Simulation summary

## Cd3Al5 [P2/m, no. 10]
WC results
density of states within about 0.2 eV of the Fermi level: 0.367 states/eV per atom

## KLiSe [P4/nmm, no. 129], +0.8% strain applied along the [100] axis
HSE06 results
calculated band gap: 3.62 eV

## Sr2TiNbO6 [P4/mmm, no. 123]
PBEsol results
density: 5.515 g/cm³
mean distance to the nearest neighbour: 2.140 Å
lattice constant a: 5.591 Å
lattice constant c: 3.968 Å
mean distance from the Ti site to its 6 nearest neighbours: 1.976 Å

## KScSn2O6 [P4/mmm, no. 123]
PBE results
remark: without LO-TO splitting
highest zone-center phonon: 791 cm⁻¹

## ordered Mg0.25Zn0.75O [Cc, no. 9]
HSE06@PBE results
calculated band gap: 3.15 eV
experiment: Mg0.25Zn0.75O (alloy, P63mc): band gap 3.83 eV (film, optical absorption)

## SnNb3C2Ge2 [P3m1, no. 156]
PET-OMAD-S (machine-learned potential) results
remark: without LO-TO splitting
highest zone-center phonon: 664 cm⁻¹

## Ta3C2 [R3m, no. 160]
LDA results
density of states within about 0.2 eV of the Fermi level: 0.424 states/eV per atom

## ordered PbSe0.125Te0.875 [C2/m, no. 12], +1.6% strain applied along the [010] axis
PBE results
longest distance from Pb to its first shell of neighbours: 3.313 Å
mean transverse strain: -0.486 %

## GaAlPSb [Pmm2], -2% biaxial strain in the (010) plane
PBE0 results
calculated band gap: 1.69 eV

## MnCoPt3Ni3 [P-4m2, no. 115], (001) in-plane biaxial strain of -1.5%
PBEsol results
magnetic moment: 0.01 μB per atom

## ordered Zr0.25Ti0.75O2 [P2/m, no. 10]
r2SCAN results
volume: 11.0 Å³ per atom

## ordered Mg0.5Zn0.5SnO2 [P4/nmm, no. 129], 3 GPa
MACE-MPA-0+D3(BJ) (machine-learned potential) results
volume: 13.9 Å³ per atom

## NbTiSi2 [Cmmm, no. 65]
LDA results
remark: doubtful
mean Fermi velocity: 4.183 10⁵ m/s

## KCu2NbSe4 [Ama2], -2.4% biaxial strain in the (001) plane
PBE results
energy relative to the unstrained cell: 4.254 meV/atom
mean in-plane stress, positive in tension: -1.022 GPa

## Ni4SiGe3 [Pm]
PBEsol results
mean distance from the Ni site to its 10 nearest neighbours: 2.528 Å

## NbMo5 [Cmmm, no. 65], (001) in-plane biaxial strain of +1%
PBEsol results
lattice constant a: 3.181 Å
lattice constant b: 4.516 Å
lattice constant c: 13.22 Å
density: 10.01 g/cm³
mean distance to the nearest neighbour: 2.699 Å
shortest distance from Mo to its first shell of neighbours: 2.683 Å